Compound, Space group, Case, Theory, Remark, Result, experimental value
Ba2 F8 Nb1, Pnma, -, HSE06, -, calculated minimum direct band gap 3.49 eV; calculated band gap including spin-orbit coupling 3.42 eV, -
Mn1 Ni1 O4 Si1, Pnma, -, HSE06, -, ΔHf -2.28 eV per atom, -
Nb2 O15 P4, P21, -, r²SCAN, -, ΔHf -2.50 eV per atom, -
Br8 K2 Sr3, C2, -, r²SCAN, -, net magnetization 0.00 μB/atom, -
copper(I) fluoride, Fm-3m, no spin, PBE0, -, calculated band gap 0.94 eV, -
Cr1 O6 Ti2, C2/m, -, "a search for hops corrected in HSE06 (with a learned potential, which alone relaxed some or all structures)", here with no correction for the supercell's size, "Em (H_i, lowest-barrier path, HSE06) 0.652 eV", -
Ir3 Ru2, C2/c, (2 2 -1) slab, r²SCAN, -, electron work function 5.27 eV, -
Ni1 Pt2 Sn1, I4/mmm, -, LDA, -, average volume per atom 14.6 Å³ per atom, -
ordered MgSnAs0.5P1.5, C2, Ni at the Mg position (NiMg), "the study of a defect (r²SCAN+rVV10, against HSE06's band edges)", -, "defect formation energy for a midgap Fermi level, minimized over the allowed atomic chemical potentials 1.56 eV; E_form (lowest-energy defect site, midgap EF, growth conditions favouring the defect) 1.56 eV", -
Al1 As3 Sr3, Cmce, (0 0 1) slab, r²SCAN, -, surface energy σ 0.45 J/m^2, -
Cd1 Cu7 F32 Sr8, Immm, -, r²SCAN+U, -, ΔHf -3.11 eV per atom, -
Ni13In9, C2/m, (023) surface, RPBE, -, RPBE molecular adsorption energy of N2 -0.40 eV, -
indium nitride, F-43m, Zn interstitial (Zn_i), r²SCAN, -, binding energy Eb of one inserted Zn atom -2.33 eV; intercalation voltage for one added Zn atom -1.16 V; relaxation volume of one Zn interstitial 18.0 Å³; change in total magnetization of the cell upon insertion of one Zn atom 0.00 Bohr magnetons, -
Ti5Sb3, Pnma, (010) surface, r²SCAN, -, adsorption energy of intact H2 (r²SCAN) -0.22 eV, -
cadmium telluride, P6222, -, r²SCAN+rVV10, -, average volume per atom 30.8 Å³ per atom, CdTe (F-43m): volume = 34.01 Å³/atom (diffraction)
ordered YGa0.125Al0.875O3, P-1, -, r²SCAN0, -, average volume per atom 10.1 Å³ per atom, -
anti-bixbyite magnesium nitride, -, -, "derived from HSE06, and from the study of self-trapping (r²SCAN, with the carrier's self-interaction removed), with any spin-orbit correction", -, calculated separation of the self-trapped hole level from the CBM (any SOC correction included in the gap) 2.14 eV, -
As2 Sc7 Te2, Imm2, (0 1 0) slab, r²SCAN, -, adsorption energy of intact H2O (r²SCAN) -1.22 eV, -
La1 Rb1 S4 Si1, Pnma, -, HSE06, -, calculated minimum direct band gap 3.79 eV, -
Au1 K1 Te1, P63/mmc, (11-24) slab, RPBE, relaxed again to a c axis 7% longer than its try's, H adsorption energy (RPBE) 0.58 eV; E_ads of OOH (RPBE) 3.934 eV; ΔE_H* − ΔE_OOH* from RPBE -3.35 eV, -
Ge6 La1 Os4, I-42m, -, r²SCAN, -, average formation energy E_f for a vacancy set 1.87 eV, -
N2 O1 Zr6, Pnnm, -, r²SCAN, -, compression modulus 164 GPa, -
keutschite (AgCu2AsS4), -, -, r²SCAN, -, electronic contribution to the dielectric constant from r2SCAN 12.05, -
Ba1 Cu1 La1 Se3, Pnma, -, HSE06, -, calculated minimum direct band gap 1.97 eV, -